Calculated properties

formula; space group; experiment; method; remark; result
BGaN2; P-4m2; -; vdW-DF2; -; mean electron effective mass 0.48 electron masses
AuGaGeSe4; I-4; -; r2SCAN; -; bulk modulus 40 GPa
zirconium tantalum gallium carbide ZrTaGaC; P-3m1; -; PBEsol; -; "reflectance at 589 nm 49.51 %; refractive index at 589 nm 3.679; extinction coefficient at 589 nm 2.693; refractive index at 193 nm 2.090; extinction coefficient at 193 nm 2.329"
hexagonal diamond (carbon); -; -; PBEsol; -; energy relative to the C2/m structure -193.0 meV/atom
strontium copper tin oxide SrCu3Sn4O12; Im-3; -; PBEsol; -; "Poisson's ratio (Hill average) 0.296; longitudinal speed of sound in a polycrystal 6.639 km/s; transverse speed of sound in a polycrystal 3.572 km/s; elastic Debye temperature 526.7 K"
gold aluminum sulfide AuAlS2; R3m; -; TASK; -; calculated band gap 2.13 eV
rubidium silver thallium fluoride Rb2AgTlF6; C2/m; -; HSE06; -; volume 18.8 Å³ per atom
scandium rhodium germanide ScRhGe; P-62m; -; HISS; -; density of states within about 0.2 eV of the Fermi level 0.218 states/eV per atom
nickel zinc nitride Ni6Zn2N; P4/mmm; -; SevenNet-0 (machine-learned potential); -; "shear modulus (Hill average) 56.36 GPa; Young's modulus (Hill average) 153.9 GPa; elastic constant C11 262.9 GPa; elastic constant C12 155.1 GPa; elastic constant C13 159.3 GPa; elastic constant C33 241.7 GPa"
C6H4N2Se; P21/c; -; rev-vdW-DF2; doubtful; mean electron effective mass 2.72 electron masses
cupric sulfide (CuS); C2/m; CuS (P63/mmc): volume = 17.01 Å³/atom (diffraction); TM; doubtful: it relaxed to a cell whose proportions differ from the given one's by over 8%; volume 14.0 Å³ per atom
zinc indium tin arsenide ZnIn2SnAs4; I-42m; -; PET-OMat-S (machine-learned potential); -; volume 28.0 Å³ per atom